- tetragonal TlInTe2 (I4/mcm): r2SCAN+rVV10 volume 33 Å³/atom [lab value: volume 32.38 Å³/atom (diffraction)]
- orthorhombic Y2Pt3In5 (Cmc21), (010) slab: the study of adsorption in HSE06 (starting from r2SCAN's structures) (remark: on one of two sides that nearly tie) adsorption energy of CO by HSE06 -1.215 eV
- BaCa7F16 (Fm-3m): DFT-r2SCAN calculated band gap 7.7 eV
- orthorhombic W2Si (Fddd), (131) slab: DFT-PBEsol work function 4.4 eV
- tetragonal BaZnBi2 (I4/mmm): r2SCAN+rVV10 bulk modulus 39 GPa
- olivine Mg2GeO4, Na atom occupying a Mg lattice site (NaMg): the study of a defect (r2SCAN, against HSE06's band edges, with one trapped carrier's self-interaction removed) defect's formation energy in mid-gap, under the growth that favours it 0.86 eV
- monoclinic KGaGeS4 (P21), (001) slab: r2SCAN+rVV10 ionization potential 5.4 eV
- rhombohedral NiPdO2 (R-3m): DFT-r2SCAN density 7.67 g/cm³, energy above competing phases -20 meV/atom, cohesive energy 4.51 eV/atom, states at Fermi level 0.39 per eV per atom
- orthorhombic SrMg2O3 (Immm): DFT-HSE06 formation energy -2.7 eV/atom
- tetragonal Sc4PS3 (I4/mmm): DFT-r2SCAN magnetic moment 0.0 μB/atom
- LaGeBO5 stillwellite (P31): DFT-r2SCAN shear modulus 65 GPa, Young's modulus 170 GPa
- BaGaF5 (P212121): DFT-r2SCAN shear modulus 26 GPa, Young's modulus 66 GPa
- Zr6Ni2N (C2/m): DFT-r2SCAN volume 18 Å³/atom
- monoclinic CuSn2Sb3 (Cc), (100) slab: RPBE surface energy 0.3 J/m2
- orthorhombic Cu24Al7Bi (Imm2): DFT-r2SCAN volume 12 Å³/atom
- rhombohedral GeAs2Se4 (R-3m): r2SCAN+rVV10 energy of a vacancy of Se in a face 1.55 eV
- La2SnO5 (Pnma): DFT-HSE06 calculated least direct gap 4.51 eV, calculated band gap with spin-orbit coupling 4.50 eV, density 6.44 g/cm³, energy above competing phases 52 meV/atom
- Sr2CuF6 (Cmce): r2SCAN+U (remark: the magnetic order is undecided) largest atomic moment 0.79 μB, magnetisation 0.09 T, lead of parallel spins over the best other order 0.0 meV per magnetic atom
- Co4Al5Si (C2/m): DFT-r2SCAN bulk modulus 162 GPa
- tetragonal ThSnPo (P4/nmm): DFT-r2SCAN formation energy -0.9 eV/atom
- monoclinic ordered Zr0.8Ti0.2N (C2/m): DFT-r2SCAN volume 12 Å³/atom
- Cu3Mn(BrO3)6 (P-1): DFT-HSE06 calculated least direct gap 0.19 eV
- monoclinic CuGa3As2Te2 (C2): DFT-HSE06 calculated least direct gap 1.00 eV
- triclinic La2W2O9 (P-1): r2SCAN+rVV10 bulk modulus 117 GPa